DFT results

Calculations on As_S (site 1 of 2) in ordered GaSe0.5S0.5 (R3m, no. 160) (1 out of 8) with r²SCAN+D3(BJ) yield an a-axis lattice constant of 3.699 Å, a unit cell dimension c of 46.33 Å, a ⟨d_NN⟩ (dopant site, 3-fold coordination) of 2.391 Å and a ΔV_atom/V_atom of -0.324 %.
With HSE06 hybrid DFT, we obtain for Ga_Sn in rhombohedral K2Sn2O3 (1 out of 8) a maximum spin magnetic moment on a single atom of 0.254 Bohr magnetons.
Calculations on As_S in a sheet of gallium(II) sulfide (in-plane strain ε_xx = ε_yy = +1.2%, 12.5% As) with DFT (PBE) yield an ionization potential (IP) of 5.81 eV.
With WC, we obtain for a (001)-oriented CaAg surface (Cmcm, no. 63) (film 7.0 angstroms in thickness) a calculated energy band gap of 0.00 eV.
With DFT (PBEsol), we obtain for a (110)-oriented film of Al2Cu (~12 Å thick) an electronic density of states near the Fermi level (within about 0.2 eV) of 0.343 states/eV per atom.
With DFT (PBE), we obtain for Au5CuSn6 (P-3m1, no. 164) an a-axis lattice constant of 4.377 Å and a unit cell dimension c of 16.63 Å.
With HSE06 hybrid DFT, we obtain for a (11-20)-oriented ordered Sc0.5Al0.5N surface (P3m1, no. 156) (film 6.7 angstroms in thickness) a calculated energy band gap of 3.24 eV.
Calculations on HfZrS4 (Pc) with PET-OMat-S (machine-learned potential) yield a ZrS2–HfS2 mixing energy (Pca21 endmembers as reference) of -0.155 meV atom⁻¹.
Calculations on a two-dimensional (2D) nanosheet of orthorhombic tungsten ditelluride (2L) with PBE+D3(BJ) yield a cleavage energy of 0.58 J/m2.
Calculations on neutral Va_Hf in HfZrTiN3 (P3m1, no. 156) (24-atom supercell, referenced to the pure elements) with PET-OMAD-S (machine-learned potential) yield an E_f of 3.32 eV.
With DFT (PBEsol), we obtain for ordered Ta0.2Nb0.8N (P-6m2, no. 187) an a-axis lattice constant of 2.932 Å and a unit cell dimension c of 14.30 Å.
With PET-OMat-S (machine-learned potential), we obtain for Pt2Al9 (P21/c, no. 14) an E_form of -0.48 eV/atom.
With DFT-LDA, we obtain for Co_Fe (site 1 of 3) in YFe3 (R-3m, no. 166) (x_Co = 11.1%) an electronic density of states near the Fermi level (within about 0.4 eV) of 1.224 states/eV per atom, a spin polarization near E_F of -18.31 %, a cell spin magnetic moment of 12.94 Bohr magnetons and a maximum spin magnetic moment on a single atom of 1.819 Bohr magnetons.
With DFT (PBEsol), we obtain for the (11-20) surface of WC-type NbN (P-6m2) (7.4 Å film) an electron work function of 4.14 eV. In the lab, NbN (phase not stated) shows a work function of 3.92 eV.
Calculations on a (11-20)-oriented silver aluminum telluride surface (P3m1, no. 156) (film 6.6 angstroms in thickness) with DFT (PBEsol) yield an average distance from each atom to its closest neighbor of 2.606 Å, a slab thickness between the outermost nuclei of 5.369 Å and a smallest interatomic separation of 2.509 Å.
With PBE+D3(BJ), we obtain for P substituting for S in WS2 (P63/mmc) (1 in 16) an energy of substitution of 1.82 eV.
Calculations on ordered LiSe0.25S0.75 (P3m1, no. 156) with r²SCAN+rVV10 yield a LiS–LiSe mixing energy (P63/mmc endmembers as reference) of 9.405 meV atom⁻¹.
With DFT (PBEsol), we obtain for cubic potassium antimonide (Fm-3m, no. 225) an E_form of -0.39 eV/atom. As measured, K3Sb (phase not stated) has a formation enthalpy of -188.4 kJ/mol.
With r²SCAN+D4, we obtain for neutral Va_Ba in Ba3N (P-31m, no. 162) (24-atom supercell, Ba-rich conditions) (remark: doubtful: it includes the strain energy of another functional's geometry) an E_f of 0.85 eV.
Calculations on In substituting for Si in willemite-II Si3N4 (I-43d) (1 in 12) with DFT (PBE) yield a calculated gap between the highest occupied and lowest unoccupied levels of 0.000 eV.
Calculations on a (11-20) film of KO3Br (about 12 Å thick, with S for the outermost O) with PBE0@PBE yield an ionization potential (IP) of 7.62 eV.
Calculations on rhombohedral graphite (carbon) (R-3m, no. 166) with DFT-LDA yield a V/N of 8.6 Å³/atom. In experiments on it, the volume is 8.74 Å³/atom (diffraction).
With MACE-MPA-0 (machine-learned potential), we obtain for neutral Va_O (3-fold site) in ordered K0.5Li0.5TaO3 (R3, no. 146) (30-atom supercell, referenced to the pure elements) an E_f of 5.50 eV.
Calculations on the (100) surface of rutile GeO2 (P42/mnm) (8.9 Å film) with HSE06@PBE yield an electron affinity χ of 6.00 eV.
Calculations on Zn2SeS (P-4m2) with HSEsol yield a calculated energy band gap of 2.48 eV.
With r2SCAN meta-GGA, we obtain for neutral Va_Sb in CuAu-ordered GaAs0.5Sb0.5 (32-atom supercell, referenced to the pure elements) an E_f of 2.74 eV.
Calculations on the (110) surface of CoPt2Ni (Pmmm) (4.3 Å film) with DFT (PBEsol) yield a magnetic moment per atom of 0.92 Bohr magnetons per atom.
With DFT (PBE), we obtain for a (010)-oriented Ca4PAsI2 surface (C2/m, no. 12) (film 8.7 angstroms in thickness) an ionization potential (IP) of 3.87 eV.
With r2SCAN meta-GGA, we obtain for Si3C (P-4m2) an electronic density of states near the Fermi level (within about 0.4 eV) of 0.090 states/eV per atom.
With PET-OMAD-S (machine-learned potential), we obtain for GaAlN2 (Cm) a V/N of 10.9 Å³/atom.
Calculations on TiTaSi4 (Pmma, no. 51) with DFT-LDA yield an electronic density of states near the Fermi level (within about 0.4 eV) of 0.365 states/eV per atom.
With HSE06@PBE, we obtain for a sheet of HfZr2Se6 (R-3) (3 layers) a calculated energy band gap of 1.28 eV.